Calculated properties

When the (110) surface of zinc-blende AlAs [F-43m] (18.1 Å film) is calculated with r²SCAN, the electron affinity is 4.3 eV. Experimentally, AlAs (F-43m) has an electron affinity of 3.5 eV (approximate value). We ran PBEsol on the (11-20) surface of GaAlN2 [R3m] (6.3 Å film) and found that its electron affinity is 3.8 eV. When a (11-20)-oriented Mg5S4Te surface [R-3m, rhombohedral] (7.5 Å slab) is calculated with PBEsol, the electron affinity is 3.6 eV. We ran HSE06 on a (001)-oriented NaCl-type SnSe surface (17.8 Å slab) and found that its electron affinity is 3.7 eV. In the lab, SnSe (orthorhombic (GeS-type, Pnma)) shows an electron affinity of 4.03 eV ((100) face, photoemission plus optical absorption). When a sheet of W2Se3Te [Pmn21] (1 layer) is calculated with HSE06@PBE (remark: doubtful), the electron affinity is 2.9 eV. When a (11-20)-oriented Ga2PAs surface [R3m, rhombohedral] (3.9 Å slab) is calculated with r²SCAN, the electron affinity is 3.6 eV. When a (001)-oriented TiZrO4 surface [P2_1, monoclinic] (5.1 Å slab) is calculated with r²SCAN, the electron affinity is 1.6 eV. When a (110)-oriented Nowotny–Juza MgLiAs surface (11.0 Å slab) is calculated with PBE, the electron affinity is 3.2 eV. When a sheet of AlB3N2P2 [Cm] (2 layers) is calculated with r²SCAN+D3(BJ) (remark: doubtful), the electron affinity is 3.6 eV. When a (010)-oriented GaIn2Sb3 surface [Imm2, orthorhombic] (20.3 Å slab) is calculated with PBEsol, the electron affinity is 4.2 eV. We ran PBE0@PBE on a free-standing 2D crystal of MoSeTe [P-3m1, trigonal] (3-layer slab) (remark: doubtful) and found that its electron affinity is 3.8 eV. When a free-standing 2D crystal of In2TeSe [P3m1, trigonal] (3-layer slab) is calculated with r²SCAN+D3(BJ) (remark: doubtful), the electron affinity is 4.5 eV. We ran PBEsol on a (010)-oriented Al2InP3 surface [Imm2, orthorhombic] (5.9 Å slab) and found that its electron affinity is 5.2 eV. When a (100) film of Ga2O3 (about 12 Å thick) is calculated with rSCAN, the electron affinity is 4.6 eV. We ran r²SCAN on a (001)-oriented β-RuP4 surface (11.7 Å slab) and found that its electron affinity is 4.7 eV. When a (111)-oriented Ba2Si surface [Fm-3m, cubic] (4.6 Å slab) is calculated with PBEsol, the electron affinity is 2.0 eV.